formula, space group, case, observed, method, volume per atom [Å^3/atom]
Bi4KRb3Sr4, I4mm, -, -, optPBE-vdW, 47.5
Be2CdSe4Te2Zn3, P1, -, -, HSE06, 23.6
AlB2Ga2N5, Cm, -, -, MS-PBEl, 8.9
TiRu5, P-62m, -, -, LAK, 14.4
Co2MoTa, Cmmm, -, -, LAK, 13.9
Au2CdZn, P4/mmm, -, -, r2SCAN, 17.3
magnesium metatitanate, C2/m, -, MgTiO3 (R-3): volume = 10.26 Å³/atom (diffraction), PET-OMAD-S (machine-learned potential), 11.4
Al2As2BiGa, I-4m2, -, -, r2SCAN, 25.6
Ga2In2LuN5, Imm2, -, -, r2SCAN, 14.0
Au4HfZn, P-1, -, -, PET-OMat-S (machine-learned potential), 17.9
MoTi2, P4/mmm, -, -, r2SCAN, 16.3
Fe2InNb, Fm-3m, (110) plane strained biaxially by +1%, -, PBEsol, 14.0